Calculated properties

[r2SCAN] CrSi15N32 (space group R-3): cell volume per atom = 7.4 Å3/atom
[HSE06] InNbO3 (space group P1): cell volume per atom = 15.1 Å3/atom
[r²SCAN+rVV10] KBiCu2S3 (space group P-1): cell volume per atom = 21.8 Å3/atom
[r²SCAN+rVV10] Tl2PbZrSe4 (space group C2/c): cell volume per atom = 28.1 Å3/atom; vs experimental value: volume 27.93 Å³/atom (296 K, diffraction)
[r2SCAN] La8Ir24Ga15As (space group Cmm2): cell volume per atom = 17.7 Å3/atom
[r2SCAN] CeCu3Al2 (space group Cmmm): cell volume per atom = 16.3 Å3/atom
[r2SCAN] Y3CoRh (space group P2_1/m): cell volume per atom = 23.2 Å3/atom
[vdW-DF3-opt2] Ta2NbSe2S4 (space group Cm): cell volume per atom = 20.1 Å3/atom
[r²SCAN+rVV10] USe2Cl2 (space group C2/m): cell volume per atom = 28.0 Å3/atom
[r2SCAN] La4Sb3S (space group P2/c): cell volume per atom = 32.8 Å3/atom
[r2SCAN] Lu2Cu2Sn (space group P4/mbm): cell volume per atom = 19.6 Å3/atom
[r²SCAN+rVV10] GdRhTe (space group Pnma): cell volume per atom = 21.5 Å3/atom
[r2SCAN] Zn4O3S (space group I-42m): cell volume per atom = 13.5 Å3/atom
[r2SCAN] TbBi2O4Br (space group P4/mmm): cell volume per atom = 17.5 Å3/atom; vs experimental value: volume 17.27 Å³/atom (diffraction)
[r²SCAN+rVV10] MgZnTi2O6 (space group R3): cell volume per atom = 10.2 Å3/atom
[r2SCAN] MoAl2 (space group C2/c): cell volume per atom = 15.1 Å3/atom
[r²SCAN+rVV10] KF (space group Fm-3m): cell volume per atom = 18.4 Å3/atom; vs experimental value: volume 19.11 Å³/atom (diffraction)
[r²SCAN+rVV10] AgCdInS3 (space group I-42d): cell volume per atom = 24.5 Å3/atom
[r2SCAN] Mo2O5 (space group I-4): cell volume per atom = 13.1 Å3/atom
[HSE06] Hg2OBr2 (space group P-1): cell volume per atom = 31.5 Å3/atom
[r2SCAN] MgSc2Se4 spinel: cell volume per atom = 24.9 Å3/atom
[r2SCAN] half-Heusler MnPtSn (space group F-43m): cell volume per atom = 19.9 Å3/atom; vs experimental value: volume 20.47 Å³/atom (diffraction)
[r2SCAN] Ag8Cu8Hg8Ge7VS32 (space group I-4): cell volume per atom = 21.4 Å3/atom
[r2SCAN] MgCd3S4 (space group Pmn21): cell volume per atom = 24.7 Å3/atom
[r2SCAN] Mg3CdSe4 (space group P-43m): cell volume per atom = 26.9 Å3/atom
[r²SCAN+rVV10] Li2SnS3 (space group C2/c): cell volume per atom = 18.0 Å3/atom; vs experimental value: volume 18.06 Å³/atom (296 K, diffraction)
[r2SCAN] Tb4Ag4Al8H (space group P2), non-spin-polarized: cell volume per atom = 18.7 Å3/atom
[r2SCAN] TiTaSbO6 (space group P-1): cell volume per atom = 12.3 Å3/atom
[HSEsol] Ga16Al16BiAs31 (space group Fmm2): cell volume per atom = 22.7 Å3/atom
[r²SCAN+U] Cr6O11 (space group P-1): cell volume per atom = 9.6 Å3/atom
[r2SCAN] ScZrS2 (space group R-3m), no spin: cell volume per atom = 17.7 Å3/atom
[r2SCAN] Zr2IrGa8 (space group P4/mmm): cell volume per atom = 17.1 Å3/atom